GGA-PBEsol gives Ga₇P₄As₃ in Cm, no. 8 a mean distance between the gallium site and the 4 closest atoms of 2.395 Å.

SCAN predicts that Ge₂SbAuTe₅ in P3m1, no. 156 has a DOS within ~0.2 eV of E_F of 0.612 states/eV per atom.

GGA-PBE gives LaYCo₂Ge₄ in Immm, no. 71 a net magnetization of 0.00 μ_B/atom.

GGA-PBEsol gives Li₂NbBiO₆ in R3̄, no. 148 (-2% equibiaxial strain in (112̄0)) a lowest Γ-point phonon frequency excluding acoustic modes (imaginary reported as negative) of 98.45 cm^-1.

GGA-PBEsol gives zinc aluminate spinel an average volume per atom of 9.5 Å³ per atom. In experiments on it, the volume is 9.44 Å³/atom (diffraction).

LDA predicts that Y₂NF₂Br in P6̄m2, no. 187 (under 4.5 GPa pressure) has a volume change of -4.222 %.

GGA-PBEsol gives Ti₄MoN₅ in R3̄m, no. 166 (under uniaxial strain of +3% in the [0001] direction) a DOS within ~0.2 eV of E_F of 0.436 states/eV per atom, a strain energy of 9.408 meV/atom and a uniaxial normal stress (compression negative) of 11.14 GPa.

SevenNet-0 (machine-learned potential) gives α-quartz SiO2 in P3221 a bulk modulus B of 34 GPa. Experiment gives it a bulk modulus of 39 GPa (α-quartz).

LDA gives Y₂InN₃ in P3̄m1, no. 164 a conduction-band effective mass of 0.40 m₀.

r²SCAN predicts that Ni₂Cu₃ in C2/m, no. 12 (under biaxial strain of +2.4% in the (001) plane, other dimensions fixed) (remark: doubtful) has a DOS within ~0.2 eV of E_F of 0.753 states/eV per atom.

GGA-PBE gives Cu6SeS5 in P3m1 (+4.5% shear strain between [0001] and [1-100]) a theoretical energy gap of 0.00 eV.

rev-vdW-DF2 gives alpha-GeSe in Pnma (-1.5% uniaxial strain along [001]) an orientationally averaged effective hole mass (harmonic average) of 0.300 m₀.